{"formula": "Mg2PbMnO6", "sg": "R3", "case": "In incorporated on the Mg sublattice (site 1 of 2), substituted fraction x = 1/8", "xc": "MS-PBEl", "remark": "doubtful: the moment doesn't fit the electron count, so bands are partly filled on this k-mesh", "calculated largest spacing between adjacent energy levels near the Fermi level [eV]": 1.309, "calculated energy of the lowest unoccupied state relative to the highest occupied state [eV]": 0.000}
{"formula": "PbSn2Se2Te", "sg": "P21", "xc": "HSE06", "calculated largest spacing between adjacent energy levels near the Fermi level [eV]": 1.078, "calculated energy of the lowest unoccupied state relative to the highest occupied state [eV]": 1.078}
{"formula": "chalcopyrite ZnGeAs2", "sg": "I-42d", "case": "Cr incorporated on the Ge sublattice, substituted fraction x = 1/8", "xc": "r²SCAN+rVV10", "calculated largest spacing between adjacent energy levels near the Fermi level [eV]": 0.337, "calculated energy of the lowest unoccupied state relative to the highest occupied state [eV]": 0.337, "measured": "undoped ZnGeAs2 (I-42d): band gap 1.15 eV"}
{"formula": "Ca2BeN2", "sg": "I4/mmm", "case": "O incorporated on the N sublattice, substituted fraction x = 1/10", "xc": "mBJ", "calculated largest spacing between adjacent energy levels near the Fermi level [eV]": 2.091, "calculated energy of the lowest unoccupied state relative to the highest occupied state [eV]": 0.000}
{"formula": "open-framework Si (Si24)", "sg": "Cmcm", "case": "Ir substituting for Si (site 3 of 3), 1 in 60", "xc": "HSE06", "remark": "doubtful", "calculated largest spacing between adjacent energy levels near the Fermi level [eV]": 0.503, "calculated energy of the lowest unoccupied state relative to the highest occupied state [eV]": 0.503, "measured": "undoped Si (Si24, Cmcm): band gap 1.35 eV (quasi-direct)"}
{"formula": "B-V2O5", "sg": "C2/c", "case": "Ru substituting for V, 1 in 8", "xc": "BLYP", "remark": "doubtful", "calculated largest spacing between adjacent energy levels near the Fermi level [eV]": 0.249, "measured": "undoped V2O5 (orthorhombic layered (Pmmn)): optical gap 2.38 eV (optical reflectance)"}
{"formula": "NaLa2FeO6", "sg": "R-3", "case": "neutral La vacancy, 30-atom cell", "xc": "HSE06", "calculated largest spacing between adjacent energy levels near the Fermi level [eV]": 1.032, "calculated energy of the lowest unoccupied state relative to the highest occupied state [eV]": 0.495, "total spin moment per cell [Bohr magnetons]": 12, "maximum spin magnetic moment on a single atom [Bohr magnetons]": 2.755}
{"formula": "Sr2GeO4", "sg": "Ama2", "xc": "M05-2X", "calculated largest spacing between adjacent energy levels near the Fermi level [eV]": 8.010, "calculated energy of the lowest unoccupied state relative to the highest occupied state [eV]": 8.010}